Simulation summary

crystal, symmetry, case, functional, remark, result, experiment
Ir₄Rh intermetallic, C2/m, "Pt substituting for Rh, on 1 of 6 sublattice sites", HSE03, -, density of states within about 0.4 eV of the Fermi level 0.828 states/eV per atom, -
copper zinc iodide Cu₂ZnI₄, I4̄2m, "(101) surface, film thickness 21.3 Å", MS-PBEl, -, computed band gap 2.08 eV, "Cu2ZnI4 (I-42m): band gap = 3.1 eV (film, optical absorption)"
H3 Li1 S2, C2/m, -, r²SCAN+D3(BJ), -, energy of formation -0.54 eV/atom, -
lanthanum copper silicide La₂Cu₃Si, P6₃/mmc, -, r²SCAN+SOC, -, density of states within about 0.4 eV of the Fermi level 0.400 states/eV per atom, -
AuSn3, C2, "neutral Sn-on-Au antisite, 32-atom cell, Sn-rich", DFT-LDA, doubtful: it includes the strain energy of another functional's geometry, defect formation energy 0.18 eV, -
MgAg₂Zn₆ intermetallic, C2/m, -, PET-OMat-S (machine-learned potential), doubtful: it relaxed to a cell whose proportions differ from the given one's by over 8%, energy of formation -0.06 eV/atom, -
yttrium tantalum nitride YTaN₂, R3̄m, "S substituting for N, on 1 of 14 sublattice sites", DFT-LDA, -, density of states within about 0.4 eV of the Fermi level 0.341 states/eV per atom, -
ordered CaTe₀.₇₅Se₀.₂₅, Pm3̄m, "neutral Te monovacancy, 32-atom simulation cell", HSE, -, mean outward shift of the defect site's first shell of neighbours -0.087 Å; largest shift of a host atom 0.088 Å, -
Sr3SSe2, P-3m1, "(11-20) surface, 4.3 Å film", DFT-LDA, -, ionization energy 4.49 eV, -
TiCo intermetallic, -, "slab cut parallel to the (001) plane, ca. 8 Å thick", vdW-DF-cx, -, work function 3.91 eV, -
CdZnTe2, P1, "neutral Cd vacancy (site 4 of 4), 32-atom cell, from the pure elements", BEEF-vdW, doubtful: it includes the strain energy of another functional's geometry, defect formation energy 1.99 eV, -
In2Cu2Sn, C2/c, "(001) surface, 5.7 Å film", r²SCAN, -, surface energy 0.59 J/m2, -
magnesium aluminum germanide Mg₄Al₇Ge, C2, distant pair, HISS, -, density of states within about 0.4 eV of the Fermi level 0.357 states/eV per atom, -
Nb6WCN6, P3m1, -, MS0, doubtful: it includes the strain energy of another functional's geometry, energy of formation -0.99 eV/atom, -
TiCrIrZn intermetallic, F4̄3m, "(110) surface, film thickness 10.7 Å", GGA-PBEsol, -, density of states within about 0.2 eV of the Fermi level 0.667 states/eV per atom; spin polarisation near the Fermi level -13.17 %; largest spin moment on one atom 3.096 μB, -
HgPtCl6, C2/m, "sheet, 2 layers", SCAN+rVV10, -, computed band gap 1.59 eV, -
YCu₁₁Zn intermetallic, P1̄, "neutral Cu monovacancy (next to 10 Cu), 26-atom simulation cell", DFT-LDA, -, density of states within about 0.4 eV of the Fermi level 0.371 states/eV per atom, -
lead oxide Pb₃O₄, Pbam, "Br substituting for Pb (site 2 of 2), on 1 of 12 sublattice sites", r²SCAN+rVV10, doubtful: it includes the strain energy of another functional's geometry, substitution energy 3.46 eV, -
(0001) t-Te surface, -, film thickness 4.0 Å, BLYP, doubtful, work function 3.76 eV, "Te (A8, P3121): work function = 4.76 eV (photoelectric)"
indium aluminum arsenide InAl₂As₃, Pmn2₁, -, HLE17, -, hole mass (harmonic mean over directions) 0.427 m_e, -
rubidium copper oxide RbCuO₂, Cmcm, "(100) surface, film thickness 4.9 Å", r²SCAN, -, surface energy 0.22 J/m2, -
NbS3-I, P-1, "Ag substituting for Nb (site 2 of 2), 1 in 8", HSE12, -, computed widest gap near the Fermi level 0.891 eV; computed gap between filled and empty levels 0.891 eV, undoped NbS3 (P-1): band gap = 1.0 eV (photoconduction edge)
MoRu₂Co intermetallic, P6̄m2, -, WC, -, density of states within about 0.2 eV of the Fermi level 1.124 states/eV per atom; mean Fermi velocity 3.648 10⁵ m/s; spin polarisation near the Fermi level -0.22 %; largest spin moment on one atom 1.368 μB, -
Cu2 Sb1 Te3, Cc, -, mBEEF, doubtful: it includes the strain energy of another functional's geometry, energy of formation -0.05 eV/atom, -
MgAl2O4 spinel, Fd-3m, "Pb substituting for Mg, 1 in 8", DFT-LDA, doubtful: it includes the strain energy of another functional's geometry, substitution energy 6.28 eV, -
(101̄0) Al1 Ge1 O3 surface, P3̄1m, film thickness 16.8 Å, LAK, doubtful: it includes the strain energy of another functional's geometry, surface energy 1.48 J/m2, -
Zr₃Ti₂Ag intermetallic, P4/mmm, "(110) surface, film thickness 4.3 Å", r²SCAN+SOC, -, surface energy 1.51 J/m2, -
rubidium palladium hydride Rb₂PdH₄, P4₂/mnm, "(100) surface, film thickness 5.8 Å", AM05, -, electron affinity 0.69 eV, -
ZrNi2Si2, P4/nmm, "(100) surface, 7.6 Å film", OFR2, -, work function 4.31 eV, -
cesium rubidium manganese oxide Cs₂RbMnO₄, Imm2, "(100) surface, film thickness 15.7 Å", r²SCAN+rVV10, -, largest spin moment on one atom 1.540 μB, -
(001) orthorhombic LaYO₃ surface, -, film thickness 5.8 Å, HISS, -, electron affinity 1.73 eV, -
Cl2 O2 Os1, -, "neutral Cl-on-Os antisite defect in a sheet, 20-atom simulation cell", HSE, doubtful, density of states within about 0.4 eV of the Fermi level 0.400 states/eV per atom, -